Q: What does r2SCAN give for hexagonal MoP (molybdenum monophosphide) in P63/mmc, No. 194?
A: The formation energy from the elements is -0.64 eV/atom.

Q: What does r2SCAN give for rhombohedral AlBiPAs in R3m, No. 160 (remark: without LO-TO splitting)?
A: The highest Γ-point phonon frequency is 393 1/cm.

Task: estimate the PBEsol result for CaCu4P2 in R-3m (-0.5% biaxial strain in the (0001) plane).
Answer: frequency of the lowest Γ-point optical mode (negative values denote imaginary frequencies) 97.44 1/cm

Q: What does HSE06 give for orthorhombic SnCdPAs in I212121, No. 24 (under biaxial strain of +2% in the (100) plane, other dimensions fixed)?
A: The theoretical minimum vertical band gap is 0.527 eV, the elastic strain energy is 8.123 meV per atom and the average of the two in-plane principal stresses (tension taken as positive) is 2.462 GPa.

Q: What does PBEsol give for tetragonal Ge13C in I-4m2, No. 119 (under biaxial strain of +2% in the (001) plane, other dimensions fixed)?
A: The frequency of the lowest Γ-point optical mode (negative values denote imaginary frequencies) is 47.83 1/cm.

Task: estimate the GW (G0W0@r²SCAN) result for LiCa2PSe in P4/mmm (-4.5% biaxial strain in the (001) plane, other dimensions held).
Answer: theoretical minimum vertical band gap 2.641 eV

Q: What does vdW-DF-C09 give for 1T-NbTe2 in P-3m1?
A: The DOS near EF (about ±0.2 eV) is 0.685 states/eV per atom and the ⟨vF⟩ is 4.328 10⁵ m/s.

Q: What does AM05 give for B19 RhMo in Pmma, No. 51?
A: The cell volume per atom is 14.2 Å^3/atom.

Q: What does LDA give for NdHI2 in P63/mmc?
A: The highest spin magnetic moment among all atomic sites is 3.108 μ_B.

Task: estimate the PET-OMat-S (machine-learned potential) result for orthorhombic CaCs2TeS in Ima2, No. 46 (remark: doubtful: the cell and its end members may not have kept one structure).
Answer: enthalpy of mixing ΔH_mix from the Ibam end members Cs2CaTe2 and Cs2CaS2 6.762 meV per atom

Q: What does HSE06 give for CdMgZnTe3 in Cc?
A: The theoretical electronic band gap is 2.28 eV.

Task: estimate the r2SCAN result for monoclinic GaInZnGeN4 in Pm, No. 6.
Answer: average nearest-neighbor distance at the 4-coordinate Ge site 1.897 Å

Task: estimate the MACE-MPA-0 (machine-learned potential) result for MgZr3N in Pm-3m.
Answer: isotropic shear modulus μ (Hill approximation) 63.97 GPa, VRH-averaged elastic modulus E 163.6 GPa, second-order elastic constant C11 205.4 GPa, second-order elastic constant C12 81.91 GPa, second-order elastic constant C44 65.50 GPa and polycrystalline Poisson's ratio ν (Hill average) 0.279

Task: estimate the AM05 result for tetragonal Zr-In-Al compound ZrIn2Al in I-4m2, No. 119 (remark: without LO-TO splitting).
Answer: highest Γ-point phonon frequency 224 1/cm

Task: estimate the PBEsol+D3 result for tetragonal Al2GaPAs2 in I-4m2, No. 119 ((001) in-plane biaxial strain of +1.2%).
Answer: theoretical electronic band gap 1.27 eV

Q: What does r2SCAN give for monoclinic calcium zirconium titanium nitride (Ca3Zr2TiN6) in C2/m, No. 12?
A: The mass per unit volume is 4.732 g/cm³, the average nearest-neighbor distance is 2.249 Å, the lattice parameter a is 5.632 Å, the unit-cell parameter b is 9.756 Å, the unit-cell edge length c is 5.860 Å and the angle β between the conventional lattice vectors a and c is 108.7 deg.

Task: estimate the SevenNet-0 (machine-learned potential) result for rhombohedral BiCa2SbO6 in R3, No. 146.
Answer: bulk modulus K 110 GPa

Q: What does evGW0@r²SCAN give for chalcopyrite magnesium silicon nitride?
A: The theoretical minimum vertical band gap is 5.270 eV.
When MgSiN2 (Pna21) is measured, the smallest direct gap is 6.35 eV (film, optical transmittance).

Task: estimate the rVV10 result for monoclinic Ag-Al compound AgAl4 in C2/m, No. 12.
Answer: DOS near EF (about ±0.2 eV) 0.362 states/eV per atom

Q: What does PBEsol give for hexagonal potassium silver fluoride (KAgF2) in P63/mmc, No. 194 (under biaxial strain of +3% in the (11-20) plane, other dimensions fixed)?
A: The theoretical electronic band gap is 1.51 eV.

Q: What does HSE03 give for orthorhombic In4BSb5 in Imm2, No. 44 ((001) in-plane biaxial strain of +0.5%)?
A: The theoretical electronic band gap is 0.00 eV.

Task: estimate the PBEsol+DMFT result for marcasite-type ruthenium dinitride.
Answer: largest lasting magnetic moment of any d shell in the paramagnetic regime 0.115 μ_B, largest instantaneous d-electron local moment 1.465 μ_B and quasiparticle mass renormalisation 1.183

Q: What does SevenNet-l3i5 (machine-learned potential) give for rhombohedral magnesium zinc aluminum oxide (MgZn2Al2O6) in R3m, No. 160?
A: The second-order elastic constant C44 is 50.21 GPa, the polycrystalline Poisson's ratio ν (Hill average) is 0.351, the longitudinal wave velocity of the polycrystalline aggregate is 7.381 km/s, the polycrystalline transverse sound velocity is 3.532 km/s and the θD^el is 534.0 K.

Task: estimate the GW (G0W0@r²SCAN) result for cubic ZnO (zinc monoxide) in F-43m, No. 216 (-2.4% uniaxial deformation along [001]).
Answer: theoretical electronic band gap 2.26 eV
Experiment gives unstrained ZnO (zinc blende, F-43m) a band gap of 3.27 eV.